Computed values

Within PBEsol+D3(BJ), Cs2PbZn2S4 (space group C2/m) is found to have a calculated minimum direct band gap of 1.792 eV.
A Zn-for-Cd substitution in tetragonal Cd2HgS2Te (space group I-4m2, tetragonal) (1 in 10) was studied in GW (G0W0@HSE06), where its calculated largest Eg near the Fermi energy equals 0.993 eV and its calculated electronic gap between occupied and empty levels equals 0.993 eV.
a (11-20)-oriented rhombohedral Al2B2P3Sb surface (space group R3m, rhombohedral) (9.1 Å film) was studied in LDA, where its ionisation energy equals 5.05 eV.
Within PET-OMAD-S (machine-learned potential), the (11-20) surface of MgV4GaC2 (space group P-6m2) (7.3 Å film) is found to have a surface energy γ of 2.68 J m-2.
NiSiSe (space group Pca21) was studied in PET-OMat-S (machine-learned potential), where its V/N equals 15.5 Å³ per atom.
tetragonal ordered Ba0.5Ca0.5Au (space group P4/mmm, tetragonal) was studied in PBEsol, where its c13 equals 35.56 GPa, its c33 equals 81.26 GPa, its c44 equals 18.54 GPa, its Poisson's ratio νH in the Hill approximation equals 0.316, its longitudinal wave speed cL in a polycrystal equals 2.856 km/s and its aggregate shear-wave velocity VS equals 1.483 km/s.
A Hg-for-Cu substitution (site 2 of 3) in triclinic Ag3Cu3P2S8 (space group P1, triclinic) (1 in 6) was studied in HSE06, where its calculated largest Eg near the Fermi energy equals 1.051 eV, its calculated electronic gap between occupied and empty levels equals 0.416 eV, its total spin magnetic moment of the cell equals 1 Bohr magnetons and its maximum local spin moment equals 0.241 Bohr magnetons. Experimentally, undoped Ag1.5Cu1.5PS4 (alloy, Pmn21) has a band gap of 2.37 eV (diffuse reflectance).
Within PBEsol, tetragonal Zr4MoC4 (space group I4/m, tetragonal) is found to have a D(E) averaged from about 0.4 eV below to about 0.4 eV above EF of 0.435 states/eV per atom.
Within LDA, monoclinic K5AuCl4 (space group C2/m, monoclinic) is found to have a hole effective mass (harmonic mean over directions) of 2.073 mₑ.
Within r2SCAN, a (010) film of Y2Ni2Sn (about 11 Å thick) is found to have a calculated bandgap of 0.00 eV.
Within r2SCAN, a (11-20)-oriented trigonal RbLiSnCl6 surface (space group P312, trigonal) (6.5 Å film) is found to have a surface energy γ of 0.09 J m-2.
triclinic Y4Hf2ZrO12 (space group P1, triclinic) was studied in r²SCAN+rVV10 (remark: doubtful: it includes the strain energy of another functional's geometry), where its enthalpy of mixing ΔH_mix from the P-1 end members Y4Zr3O12 and Y4Hf3O12 equals -1.705 meV/atom.
Within BEEF-vdW, the (010) surface of Ag2GeS3 (space group Imm2) (11.6 Å film) (remark: doubtful: it includes the strain energy of another functional's geometry) is found to have a surface energy γ of 0.25 J m-2.
Within r2SCAN, cubic V6GeAs (space group Pm-3, cubic) is found to have a D(E) averaged from about 0.4 eV below to about 0.4 eV above EF of 1.012 states/eV per atom and an enthalpy of mixing ΔH_mix from the Pm-3n end members V3Ge and V3As of -5.533 meV/atom.
Within PBEsol, cubic RbKNaSb (space group F-43m, cubic) is found to have a hole effective mass (harmonic mean over directions) of 0.276 mₑ, a G_Hill of 8.20 GPa, a Young's modulus E in the Hill approximation of 21.10 GPa, a c11 of 26.08 GPa and a c12 of 11.69 GPa.
Within r²SCAN+D3(BJ)-ATM+SOC, orthorhombic Cu2GeTe3 (space group Imm2, orthorhombic) is found to have a D(E) averaged from about 0.4 eV below to about 0.4 eV above EF of 0.190 states/eV per atom.